DFT results

Crystal	Space group	Case	Method	Remark	Calculated band gap [eV]	lab value
ZrV3B4	Pmm2	on the lattice of ZrTa3B4	HSE06	-	0.0	-
LiLuTe2	P-3m1	-	HSE06	-	1.7	-
LiSr2NSe	P4/mmm, #123	lattice parameters set to LiSr2NTe values	MN12-SX	-	1.2	-
chlorine (Cl)	P21/c, #14	external pressure of 1.5 GPa	HSE12s	-	3.8	-
MgCdHgZnO4	Cm	-	HSE06	-	1.0	-
In2AlP2As	I-4m2, #119	-	LDA	-	0.9	-
BaGeN2	P4/nmm	-	HISS	-	0.0	-
alpha-Ti	P63/mmc	+5.4% shear strain between [0001] and [11-20]	HSE03	-	0.0	unstrained Ti (P63/mmc): band gap = 0 eV (a metal, no gap)
Te4Bi3AsSe2	Cm, #8	-	vdW-DF-cx	doubtful: the gap is so narrow that the bands may be crossed or inverted	0.1	-
Y2PdSn	Amm2, #38	-	HSE06	-	0.0	-
tin(IV) nitride (Sn3N4)	R-3m, #166	-	GGA-PBEsol	-	0.0	Sn3N4 (γ, spinel, Fd-3m): band gap = 1.6 eV (direct, approximate)
Sc2Se2Te	Immm, #71	(100) plane strained biaxially by +0.5%	evGW@r²SCAN	-	2.2	-
ZrSeS4	P2/m	-	HSE06+D3(BJ)	-	1.3	-
lithium ozonide (LiO3)	Imm2, #44	-	HSE06	-	0.0	-
Al6P5As	P-4m2, #115	-	HSE06	-	2.1	-
Sc6WO12	R-3	-	HISS	-	5.6	-
SrPd2Ga3	P6/mmm, #191	-	HSEsol	-	0.0	-
Fr2Na3Br2Cl3	Cm, #8	-	DD-r²SCANH	-	7.2	-
SrZn2AlGe	I4mm, #107	-	GGA-PBEsol	-	0.0	-
WMoSiGe3	Cm, #8	uniaxially strained by +0.5% along [100]	GGA-PBEsol	-	0.0	-
BaAu2SnTe2Se2	C2, #5	-	optB88-vdW	-	0.8	-
LiAlS2	I-42d	-	HSE06	-	4.6	-
MgCdTe2	Pmc21	-	B3LYP	-	2.7	-
TaIrSi	F-43m, #216	ε_biax = -2.25% in the (001) plane, all other strains zero	evGW0@r²SCAN	-	1.0	-
Sc4PAs3	Cmmm	+1.5% uniaxial strain along [010]	AM05	-	0.0	-
FeRu3Ga12	Amm2, #38	(001) plane strained biaxially by +2.4%	HSE06	-	0.8	-
Ta4P4TeSe3	C2, #5	-	LDA	-	0.0	-
ordered BaSe0.5Te0.5	P4/mmm, #123	-	LDA	-	1.4	-
InGaNAs	R3m, #160	ε_biax = -3% in the (0001) plane, all other strains zero	TPSSh	-	0.2	-
BaSiP2O8	C2/m, #12	external pressure of 1.5 GPa	evGW@r²SCAN	-	8.9	-
Na2YAgI5Br	P1, #1	-	LDA	-	2.9	-
InGa5Sb6	P3m1, #156	-	M06-HF	-	5.0	-